Simulation summary

Q: What does HSE03 give for Al$_{4}$As$_{3}$Sb [#160]?
A: The calculated widest gap near the Fermi level is 1.198 eV and the calculated gap between filled and empty levels is 1.198 eV.

Q: What does DFT-PBE give for a (100)-oriented Zr$_{2}$N surface [#136] (5.4 Å slab)?
A: The work function is 2.57 eV.

Experiment gives NbSi2 (P6222) a = 4.785, c = 6.576 Å (CrSi2 type (C40), X-ray diffraction).
Q: What does DFT-PBEsol give for hexagonal NbSi$_{2}$?
A: The lattice constant a is 4.770 Å and the lattice constant c is 6.567 Å.

Q: What does DFT-PBEsol give for Ba replacing Na (site 1 of 2) in PaNa$_{3}$F$_{8}$ [#139] (on 1 of 6 sublattice sites)?
A: The lattice constant a is 5.680 Å, the lattice constant c is 10.95 Å, the mean distance from the doped site to its 8 nearest neighbours is 2.567 Å and the change in volume per atom is 9.272 %.

Q: What does DFT-PBEsol give for a (11-20)-oriented Li$_{2}$Na$_{2}$TeSe surface [#160] (9.4 Å slab)?
A: The ionization energy is 4.47 eV.

Q: What does HSE06+D3(BJ) give for a neutral Al-site vacancy (next to 1 As and 3 P) in Al$_{2}$PAs [#160] (28 atoms/cell)?
A: The calculated widest gap near the Fermi level is 1.180 eV, the calculated gap between filled and empty levels is 0.677 eV, the net spin moment of the cell is 3 μB and the largest spin moment on one atom is 0.307 μB.

Q: What does DFT-PBEsol give for the (11-20) surface of In5PAsSb3 [R3m] (4.5 Å film)?
A: The ionization energy is 4.98 eV.

Task: estimate the rSCAN result for a neutral Ge-site vacancy (site 7 of 9) in Ge$_{9}$Si [#8] (30 atoms/cell).
Answer: calculated gap between filled and empty levels 0.000 eV

Task: estimate the PET-OMat-S (machine-learned potential) result for neutral Ti on the Sb site in cubic Ti$_{3}$Sb (supercell of 32 atoms, under titanium-rich conditions).
Answer: formation energy 0.12 eV

Q: What does DFT-PBE give for an ultrathin sheet of Mo$_{2}$W$_{2}$Se$_{3}$STe$_{4}$ (remark: doubtful)?
A: The electron affinity is 4.20 eV.

Q: What does DFT-r2SCAN give for Lu replacing Sc in ScNaO$_{2}$ [#141] (on 1 of 8 sublattice sites)?
A: The substitution energy is 0.05 eV.

Q: What does HSEsol give for a (11-20)-oriented AlIn$_{2}$As$_{3}$ surface [#156] (8.5 Å slab)?
A: The electron affinity is 3.87 eV.

In the lab, PbS0.5Se0.5 (alloy, Fm-3m) shows a band gap of 0.33 eV (300 K).
Q: What does LAK give for Pb$_{2}$SSe [#59]?
A: The calculated widest gap near the Fermi level is 1.085 eV and the calculated gap between filled and empty levels is 1.085 eV.

When C (graphene, P63/mmc) is measured, the work function is 4.6 eV (monolayer).
Task: estimate the rev-vdW-DF2 result for an ultrathin sheet of graphite (C) [#194] (4L).
Answer: work function 4.49 eV

Q: What does DFT-r2SCAN give for neutral Si on the Sn site in Si$_{5}$Ge$_{4}$Sn [#44] (50-site supercell, all Δμ = 0 relative to the elemental phases)?
A: The formation energy is -0.40 eV.

Task: estimate the SevenNet-0+D3(BJ) (machine-learned potential) result for InAl$_{2}$Ga$_{3}$N$_{6}$ [#157].
Answer: volume 11.7 Å³ per atom

Task: estimate the DFT (LDA) result for a neutral Si-site vacancy (next to 2 Si and 2 Sn) in SnSi$_{3}$ [#63] (supercell of 32 atoms, under silicon-rich conditions) (remark: doubtful: it includes the strain energy of another functional's geometry).
Answer: formation energy 2.55 eV

Task: estimate the DFT-PBEsol result for P replacing C in Mo$_{3}$TiCN$_{3}$ [#156] (on 1 of 4 sublattice sites).
Answer: density of states within about 0.4 eV of the Fermi level 0.370 states/eV per atom

Task: estimate the DFT-PBEsol result for Sn substituting for Mg in MgAl3 [Cmmm] (1 in 8) (remark: doubtful).
Answer: substitution energy 0.39 eV

Q: What does DFT-PBEsol give for PbSb2O6-type SrSb2O6 [P-31m]?
A: The mean electronic relative permittivity is 3.479, the long-wavelength refractive index (mean over directions) is 1.865 and the birefringence (extraordinary less ordinary index) is -0.182.

Q: What does DFT-PBEsol give for a (100)-oriented In$_{2}$NP surface [#31] (3.8 Å slab)?
A: The mean distance to the nearest neighbour is 2.177 Å, the distance between the film's outermost nuclei is 3.025 Å and the shortest distance between two atoms is 2.068 Å.

Task: estimate the DFT-PBEsol result for Ir$_2$PdNiSi$_3$Ge [Pm].
Answer: density of states within about 0.4 eV of the Fermi level 0.268 states/eV per atom and energy of mixing from Ir2PdNiSi4 and Ir2PdNiGe4 in the Pm structure 16.05 meV/atom

Q: What does vdW-DF-C09 give for a (010)-oriented BaSbCl surface [#9] (5.3 Å slab) (remark: doubtful: the cells may differ in a second way, such as a distortion that only some of them made, so their differences needn't come from the stated change)?
A: The surface energy is 0.06 J/m².

Q: What does DFT-PBEsol give for neutral Ga on the S site in a sheet of GaS (supercell of 36 atoms, under sulfur-rich conditions)?
A: The formation energy is 5.00 eV.